Simulation summary

Crystal, Space group, System, experimental value, Functional, Remark, Result
RuNiCu3, "I4mm, no. 107", -, -, DFT-r2SCAN, -, unit cell dimension a 2.526 angstrom; unit-cell parameter c 18.45 angstrom; theoretical density 9.885 g/cm^3; mean nearest-neighbour distance 2.501 angstrom; distance from nickel to the closest atom in its first coordination shell 2.476 angstrom; longest center-to-vertex distance in the Ni coordination polyhedron 2.526 angstrom
MgZn4O5, "P3m1, no. 156", "P3m1 chemical order, 20% hetero-pairs", -, DFT-PBEsol, -, unit cell dimension a 3.248 angstrom; unit-cell parameter c 25.95 angstrom; theoretical density 5.124 g/cm^3; mean nearest-neighbour distance 1.973 angstrom
CrB-type VB, -, -, "a = 3.062, b = 8.05, c = 2.973 Å (295 K, diffraction, on the paper's own axes), density 5.44 g/cm³ (CrB type, pycnometry)", DFT-PBE, -, unit cell dimension a 3.046 angstrom; cell length b 8.036 angstrom; unit-cell parameter c 2.966 angstrom; theoretical density 5.649 g/cm^3; mean nearest-neighbour distance 2.011 angstrom; distance from vanadium to the closest atom in its first coordination shell 2.233 angstrom
Cs2PbO3, "Cmcm, no. 63", -, -, DFT-PBEsol, -, unit cell dimension a 11.27 angstrom; cell length b 7.755 angstrom; unit-cell parameter c 6.058 angstrom; theoretical density 6.539 g/cm^3; mean nearest-neighbour distance 2.380 angstrom
Na2MnCoAs2, "P-4m2, no. 115", under biaxial strain of +1.6% in the (110) plane, -, DFT-PBEsol, doubtful, unit cell dimension a 3.907 angstrom; unit-cell parameter c 7.101 angstrom; theoretical density 4.747 g/cm^3; mean nearest-neighbour distance 2.570 angstrom; distance from manganese to the closest atom in its first coordination shell 2.380 angstrom; longest center-to-vertex distance in the Mn coordination polyhedron 2.380 angstrom
Li2Ca2SbAs, Pmm2, -, -, DFT-PBE, -, unit cell dimension a 4.192 angstrom; cell length b 4.442 angstrom; unit-cell parameter c 7.692 angstrom; theoretical density 3.371 g/cm^3; mean nearest-neighbour distance 2.749 angstrom; distance from calcium to the closest atom in its first coordination shell 3.185 angstrom
Zr3Ni3Sb4, "I-43d, no. 220", pressurized to 2.5 GPa, Zr3Ni3Sb4 (I-43d) at ambient pressure: a = 9.066 Å (Guinier powder X-ray diffraction), DFT-r2SCAN, -, unit cell dimension a 9.037 angstrom; theoretical density 8.432 g/cm^3; mean nearest-neighbour distance 2.594 angstrom; distance from zirconium to the closest atom in its first coordination shell 2.767 angstrom; longest center-to-vertex distance in the Zr coordination polyhedron 3.144 angstrom; relative volume change -1.842 %
AlB5N6, "Cm, no. 8", pressurized to 4 GPa, -, DFT (LDA), -, unit cell dimension a 13.76 angstrom; cell length b 2.605 angstrom; unit-cell parameter c 4.285 angstrom; theoretical density 3.570 g/cm^3; mean nearest-neighbour distance 1.562 angstrom; distance from nitrogen to the closest atom in its first coordination shell 1.484 angstrom